Computed values

[r²SCAN] trigonal InB5Sb6 (space group P3m1, No. 156): density of states within about 0.4 eV of the Fermi level = 0.212 states/eV per atom
[AM05] AuIn2 (space group Fm-3m), -1.6% uniaxial strain along [111]: volume = 23.6 Å³/atom [experiment: unstrained AuIn2 (Fm-3m): volume = 22.91 Å³/atom (diffraction)]
[HSE] ScBr2I (space group C2/m): computed band gap = 0.63 eV
[SOGGA11-X] rhombohedral CdAlAsS (space group R3m, No. 160): volume = 24.2 Å³/atom
[r²SCAN] monoclinic Ag2CdSiSeTe3 (space group Cm, No. 8), -1.2% biaxial strain in the (100) plane: volume = 29.6 Å³/atom
[HSEsol] tetragonal SrNiZnAl2 (space group I4mm, No. 107): volume = 19.0 Å³/atom
[TASK] monoclinic Li2CdSnTeSe3 (space group Cm, No. 8) (remark: doubtful): electron effective mass = 0.27 m_e
[HSEsol] MgNb2Ni3 (space group P4/mmm), +1.6% biaxial strain in the (001) plane (remark: without LO-TO splitting): highest zone-center phonon = 288 cm-1
[MACE-MPA-0 (machine-learned potential)] rutile SnO2 (space group P42/mnm), -3% uniaxial strain along [001]: lowest optical phonon at the zone centre (negative if imaginary) = 108.3 cm⁻¹
[r²SCAN] tetragonal cobalt monophosphide (space group I41md, No. 109): density of states within about 0.2 eV of the Fermi level = 0.744 states/eV per atom, mean Fermi velocity = 3.166 10⁵ m/s
[GGA-PBEsol] Ba2HfO4 (space group Pbam): bulk modulus = 107 GPa
[GGA-PBEsol] LaHfGe (space group P4/nmm): density of states within about 0.2 eV of the Fermi level = 1.234 states/eV per atom, elastic constant C11 = 108.9 GPa, elastic constant C12 = 63.56 GPa, elastic constant C13 = 48.81 GPa, elastic constant C33 = 105.0 GPa, elastic constant C44 = -3.26 GPa
[optB88-vdW] tetragonal InGa2P2As (space group I-4m2, No. 119), +3.6% biaxial strain in the (001) plane, other dimensions held: energy relative to the unstrained cell = 25.25 meV/atom, mean in-plane stress, positive in tension = 4.377 GPa
[GW (G₀W₀@PBEsol)] rhombohedral ordered Cs1.5Li1.5P (space group R-3m, No. 166), on the lattice of Cs3Li3As2: computed band gap = 1.93 eV
[RS-DDH] tetragonal Cd2GeSe4 (space group I-4, No. 82): computed smallest direct gap = 1.960 eV
[GGA-PBEsol] monoclinic Zn2MoO5 (space group C2, No. 5), at 6 GPa: volume = 11.5 Å³/atom
[LAK] SrTa2Si2C (space group P4/mmm): volume = 18.1 Å³/atom
[SevenNet-l3i5 (machine-learned potential)] monoclinic rubidium hydrosulfide (space group P21/m, No. 11): volume = 27.8 Å³/atom
[PET-OMat-S (machine-learned potential)] AlZn3 (space group R-3m), +3% biaxial strain in the (0001) plane (remark: without LO-TO splitting): highest zone-center phonon = 265 cm-1
[LDA] orthorhombic GeCu2O4 (space group Fddd, No. 70): magnetic moment = 0.00 μB/atom
[rSCAN] tetragonal ordered AlAs0.5Sb0.5 (space group P-4m2, No. 115): hole mass (harmonic mean over directions) = 0.220 m_e
[PET-OMat-S (machine-learned potential)] rhombohedral BeHg3S2Te2 (space group R3m, No. 160), on the lattice of BeCd3S2Te2: lowest optical phonon at the zone centre (negative if imaginary) = 12.11 cm⁻¹
[GGA-PBEsol] β-beryllium oxide, -1% uniaxial strain along [001]: volume = 7.1 Å³/atom [experiment: unstrained BeO (P42/mnm): volume = 6.97 Å³/atom (diffraction)]
[r2SCAN+SOC] monoclinic AgInTe2O8 (space group C2/m, No. 12), +3% biaxial strain in the (001) plane (remark: doubtful: it relaxed to a cell whose proportions differ from the given one's by over 8%): energy relative to the unstrained cell = 6.195 meV/atom, mean in-plane stress, positive in tension = 2.103 GPa
[BLYP] MgPtZn (space group Amm2): volume = 16.3 Å³/atom
[rVV10] Y2S3 (space group P-3m1): volume = 23.8 Å³/atom [experiment: Y2S3 (P21/m): volume = 23.57 Å³/atom (293 K, diffraction)]
[HSE] monoclinic HgCd2Se3 (space group Cc, No. 9): mean distance from Cd to its 4 nearest neighbours = 2.661 Å
[HSE] hexagonal WMoTiC3 (space group P-6, No. 174) (remark: without LO-TO splitting): highest zone-center phonon = 680 cm-1
[PET-OMat-S (machine-learned potential)] Ba3PtAu2Sb3 (space group R32): formation energy = -0.91 eV/atom
[HSE] GaAl3P3Sb (space group Amm2), on the lattice of GaAl3P3As: mean distance to the nearest neighbour = 2.359 Å, mean distance from the Sb site to its 4 nearest neighbours = 2.517 Å
[LDA] K2SnCl6 (space group P-3m1) (remark: doubtful: it relaxed to a cell whose proportions differ from the given one's by over 8%): highest zone-centre vibration of the computed cell = 306.7 cm⁻¹
[HSE12] ScIn3O6 (space group P-6m2): computed smallest direct gap = 3.555 eV